InAlSb2 (R3m), (11-20) surface, 9.0 Å film by DFT-PBE (remark: doubtful: it includes the strain energy of another functional's geometry) => surface energy 0.4 J/m²
MoTaS₂Se₂ (P3m1, #156), Bi_Se (next to 3 Mo), 1/8 substitution by PBE+D3(BJ) => lattice constant a 3.301 Å, lattice constant c 12.44 Å, mean distance from the doped site to its 3 nearest neighbours 2.891 Å, change in volume per atom 1.391 %
bct Si (I4/mmm) by r²SCAN+rVV10 => volume 21 Å³ per atom [lab value: Si (Fd-3m): volume 20.02 Å³/atom (298 K, diffraction)]
SnMg₃ (Pm3̄m, #221), (111) surface plane, 5.1 Å thick by PET-OMAD-S (machine-learned potential) => surface energy 0.6 J/m²
L10 NiPd (P4/mmm) by DFT-PBEsol => longitudinal speed of sound in a polycrystal 5.435 km/s, transverse speed of sound in a polycrystal 2.767 km/s, elastic Debye temperature 396.4 K
lanthanum yttriate (LaYO₃) (P3̄m1, #164) by DFT-PBEsol => lattice constant a 3.777 Å, lattice constant c 11.83 Å
NbScS₄ (P2/m, #10) by DFT-PBE (remark: doubtful: it includes the strain energy of another functional's geometry) => energy of formation -1.3 eV per atom
Mg₂Li₃ (C2/m, #12) by DFT-PBE => volume 21 Å³ per atom
Ta₂HfSi₆ (C222, #21) by DFT (r2SCAN) => lattice constant a 4.846 Å, lattice constant b 8.334 Å, lattice constant c 6.637 Å
Nb2Cr2CN (P4mm), (110) surface, 8.5 Å film by PET-OMat-S (machine-learned potential) => surface energy 1.6 J/m²
Al₂GaAsSb₂ (P3m1, #156) by PET-OMat-S (machine-learned potential) => bulk modulus 52 GPa
chalcopyrite CuInSe2 (I-42d), (110) surface, 4.2 Å film by CHGNet 0.3.0 (machine-learned potential) => surface energy 0.2 J/m²
NbTaZr₄HfN₇ (Cm, #8) by DFT-PBE => volume 12 Å³ per atom
RhRu (R3̄m, #166), (112̄0) surface plane, 4.0 Å thick by DFT-PBEsol => mean distance to the nearest neighbour 2.494 Å, distance between the film's outermost nuclei 2.474 Å, shortest distance between two atoms 2.403 Å
ordered Cd₀.₅Zn₀.₅O (Cm, #8), neutral Znᵢ, (101̄0) biaxial strain ε = +3% (indexed on the ordered crystal's axes), 36 atoms per cell, elemental reference states by DFT-PBE => defect formation energy 0.5 eV
FeTiS₂ (P3̄m1, #164), (101̄0) surface plane, 5.8 Å thick by DFT-PBE => work function 4.5 eV
In₂AgKS₄ (I4̄, #82) by WC => calculated widest gap near the Fermi level 0.819 eV, calculated gap between filled and empty levels 0.819 eV
ordered YSc₁.₅In₀.₅N₃ (C2/m, #12) by PBE0 => calculated widest gap near the Fermi level 2.308 eV, calculated gap between filled and empty levels 2.308 eV
ZnMg₅O₆ (C2/m, #12), (100) surface plane, 9.0 Å thick by PET-OMat-S+D3(BJ) (machine-learned potential) => surface energy 2.6 J/m²
rhombohedral Al4C3 (R-3m), neutral C-on-Al antisite (4-fold site), under -1.5% of biaxial strain in the (0001) plane, 28-atom cell by TPSS (remark: doubtful: the moment doesn't fit the electron count, so bands are partly filled on this k-mesh) => net spin moment of the cell 0.896 μB, largest spin moment on one atom 0.231 μB
ZrTiSi2 (Pmn21), (100) surface, 3.7 Å film by RPBE (remark: doubtful: it includes the strain energy of another functional's geometry) => surface energy 1.7 J/m²
cubic perovskite strontium titanium trioxide, neutral V_Sr, 40-atom supercell, elemental reference states by SevenNet-0 (machine-learned potential) => defect formation energy 7.8 eV
Pb₄Pt (Ccce, #68) by DFT-PBEsol => bulk modulus 53 GPa
WZ indium monophosphide, (112̄0) surface plane, 14.7 Å thick by HSE06@PBE => calculated smallest direct gap 1.628 eV [lab value: InP (P63mc): band gap 1.42 eV (nanostructure, 300 K, photoluminescence)]
BiSbSeTe₂, 2D slab by DFT-PBE (remark: doubtful) => ionization potential 5.2 eV
Pd2AuSn2 (P3m1) by DFT-PBEsol => volume 19 Å³ per atom
hafnium(IV) silicate (HfSiO₄) (Cmmm, #65), (010) surface plane, 9.8 Å thick by DFT-PBEsol => ionization potential 6.7 eV
Li6CdTl5 (P3m1), Sn substituting for Tl (site 5 of 5), 1 in 15 by DFT-PBEsol => lattice constant a 4.782 Å, lattice constant c 12.20 Å, mean distance from the doped site to its 14 nearest neighbours 3.130 Å, change in volume per atom -0.207 %
LiNbO3-type lithium metatantalate, (112̄0) surface plane, 7.7 Å thick by DFT-PBE => electron affinity 4.0 eV
germanium(IV) selenide (GeSe₂) (Fdd2, #43), (010) surface plane, 9.7 Å thick by DFT (LDA) => calculated smallest direct gap 1.303 eV [lab value: bulk GeSe2 (P21/c): band gap 2.5 eV (crystalline)]
ordered In₀.₂₅Ga₀.₅Al₀.₂₅Sb (R3m, #160), (112̄0) surface plane, 4.4 Å thick by r²SCAN+rVV10 => ionization potential 5.1 eV
ordered In₀.₅Ga₀.₅P₀.₅Sb₀.₅ (Cm, #8) by DFT-PBEsol => mean distance from P to its 4 nearest neighbours 2.520 Å